formula, space group, method, B_0 [GPa], measured
B2 ruthenium aluminide, -, r2SCAN, 222, "bulk modulus = 208 GPa (polycrystal, experimental column of Table 8)"
InPS4, "I-4, no. 82", PET-OMat-S+D3(BJ) (machine-learned potential), 23, -
Ga2NAs, "P-4m2, no. 115", PBEsol, 105, -
ilmenite-type MgSnO3, R-3, PBEsol, 152, -
ordered BeTe0.25S0.75, "P-43m, no. 215", PBEsol, 84, -
Ga3Li, "Pm-3m, no. 221", PET-OMAD-S (machine-learned potential), 65, -
TiHfC, "Cmmm, no. 65", PBEsol, 190, -
Zr3RuN4, "I4/mmm, no. 139", PBEsol, 275, -